Calculated properties

formula  space group  case  theory  remark  result  lab value
TaNb3Ni8Cu4  Fmm2  at 5 GPa  PBEsol  -  V/N 12 Å^3/atom  -
Y3ScO6  R3  -  HSE06  doubtful  hole conductivity effective mass (directional harmonic mean) 2.452 m_0  -
GaInPAs  Pmm2  -  optB88-vdW  -  calculated band gap 0.0 eV  -
Co2ZrSi2  I4/mmm  -2% uniaxial strain along [100]  PBEsol+DMFT  -  highest long-lived on-site d-electron moment in the paramagnetic (PM) phase 0.124 Bohr magnetons; largest instantaneous d-electron local moment 1.351 Bohr magnetons; quasiparticle mass renormalisation 1.204  -
Ba2Cu2BiSbF2  P4mm, tetragonal  -  SevenNet-l3i5 (machine-learned potential)  -  V/N 24 Å^3/atom  -
Zn4STe3  P-43m  -  r2SCAN  -  density ρ 5.373 g/cm3; mean nearest-neighbour (NN) spacing 2.490 Å; cell length a 5.935 Å; average of the 4 shortest interatomic distances from the Zn site 2.573 Å  -
MgZn5S5Se  P3m1, trigonal  -  SevenNet-l3i5 (machine-learned potential)  without LO-TO splitting  top zone-centre optical mode 374 1/cm  -
Fe2Mn  P-3m1, trigonal  -  r2SCAN  doubtful  lowest optical phonon frequency at Γ (imaginary shown as negative) 113.0 1/cm  -
InCoS2  R-3m, rhombohedral  -  PBEsol  -  bulk modulus K 72 GPa  -
FeCuSi  Cmcm  at 8 GPa  r2SCAN  -  V/N 11 Å^3/atom  -
MoSnS2Se2  C2/m, monoclinic  lattice fixed to that of HfSnS2Se2  r²SCAN+rVV10  -  calculated band gap 0.0 eV  -
C10H10Cl4N2Pt  C2/m, monoclinic  -  HSE06+D3(BJ)  -  V/N 11 Å^3/atom  volume = 11.74 Å³/atom (173 K, diffraction)
Nb2SSeTe2  P3m1, trigonal  under biaxial strain of +1% in the (0001) plane  HSE06  -  mean density of states in a window of roughly ±0.4 eV centred on EF 0.652 states/eV per atom  -
PtAu2AgIn2  R3m, rhombohedral  -  HSE06  doubtful: it includes the strain energy of another functional's geometry  enthalpy of formation -0.1 eV/atom  -
Rb3CoH6  Fm-3m, cubic  under biaxial strain of +1.2% in the (111) plane  MS2  -  ΔE vs. the undeformed cell 0.528 meV per atom; average in-plane stress (tensile positive) 0.522 GPa  -
CsLaSn2O6  P4/mmm, tetragonal  uniaxial strain ∥ [001]: -0.5%  r²SCAN+rVV10  -  CBM effective mass 0.21 m_0  -